Within GW (G0W0@PBE), GeSi3O8 (P2/m) is found to have a computed band gap of 6.72 eV.

Ge3Sn2C3 (P3m1) (at 2 GPa) was studied in DFT-LDA, where its computed band gap equals 0.00 eV.

Within r²SCAN, TaNO (C2/m) (+1.6% biaxial strain in the (001) plane, other dimensions held) is found to have a computed band gap of 2.56 eV. Experimentally, unstrained TaNO (C2/m) has an optical gap of 2.15 eV (roughly, at an unstated temperature).

WZrS4 (C2/m) (at 3 GPa) was studied in GFN1-xTB (tight binding) (remark: doubtful: it relaxed to a cell whose proportions differ from the given one's by over 8%), where its computed band gap equals 0.05 eV.

Within WC, Hf2Ti2CN3 (Pmm2) (+3.6% shear strain between [010] and [001]) is found to have a computed band gap of 0.00 eV.

Within WC, hexagonal BN (+1% biaxial strain in the (0001) plane) is found to have a computed band gap of 3.36 eV. In the lab, unstrained BN (hexagonal (α-BN), P63/mmc) shows a band gap of 6.0 eV (approximate).

Within GGA-PBE, ScSi2TaO8 (I-4m2) (-1% uniaxial strain along [001]) is found to have a computed band gap of 3.60 eV.

Within HSE, Sr2HfZrO6 (I4/m) (-3% biaxial strain in the (110) plane) is found to have a computed band gap of 5.45 eV.

Within GGA-PBE, AlNb (P4/mmm) is found to have a computed band gap of 0.00 eV.

RbCSeF3 (P2_1/c) was studied in HSE, where its computed band gap equals 4.86 eV.

Within GGA-PBE, HfW2TiO8 (Cmmm) (-0.5% uniaxial strain along [001]) is found to have a computed band gap of 0.00 eV.

MoSeS (C2/m) was studied in PBE+D3(BJ), where its computed band gap equals 0.75 eV. Experimentally, MoSeS (Janus 1H monolayer, P3m1) has an optical gap of 1.75 eV (monolayer, 77 K, photoluminescence).

Within HSE06@PBE, Zn4S2SeTe (P3m1) (P3m1 order with 30% unlike pairs) is found to have a computed band gap of 1.04 eV.

Sn4Ge4Te9S3 (P1) (-1.5% uniaxial strain along [100]) was studied in rVV10, where its computed band gap equals 0.24 eV.

rhombohedral BiFeO3 (R3c) (+3% uniaxial strain along [0001]) was studied in HSE03 (remark: not the ground state), where its computed band gap equals 2.54 eV.

Within DFT-LDA, CuGa5Te8 (P-42m) (remark: doubtful: the gap is so narrow that the bands may be crossed or inverted) is found to have a computed band gap of 0.14 eV.